Simulation summary

SrPtP<sub>6</sub> (space group C2/m); PET-OMat-S (machine-learned potential); ΔE<sub>f</sub>: -0.47 eV per atom
Fe<sub>4</sub>Ni<sub>8</sub>In<sub>3</sub>Ga (space group Pm-3m); MACE-MPA-0 (machine-learned potential); ΔE<sub>f</sub>: -0.04 eV per atom
Ni<sub>2</sub>Mn (space group P-3m1); TM (remark: not the ground state; doubtful); ΔE<sub>f</sub>: 0.05 eV per atom
Ti<sub>2</sub>TaIr (space group Ama2); LDA (remark: doubtful: it includes the strain energy of another functional's geometry); ΔE<sub>f</sub>: -0.57 eV per atom
MgPd<sub>6</sub>Ga (space group P4/mmm); AM05 (remark: doubtful: it includes the strain energy of another functional's geometry); ΔE<sub>f</sub>: -0.46 eV per atom
ScCoTiSi2 (space group C2/m); MS-B86bl (remark: doubtful: it includes the strain energy of another functional's geometry); ΔE<sub>f</sub>: -0.74 eV per atom
BaZrO<sub>3</sub> (barium zirconate) (space group I4/mcm); WC (remark: doubtful: it includes the strain energy of another functional's geometry); ΔE<sub>f</sub>: -3.54 eV per atom; vs measured: BaZrO3 (Pm-3m): formation enthalpy -1780 kJ/mol (298 K, Barin's thermochemical tables)
Fe6InSi (space group R-3m); r2SCAN; ΔE<sub>f</sub>: 0.00 eV per atom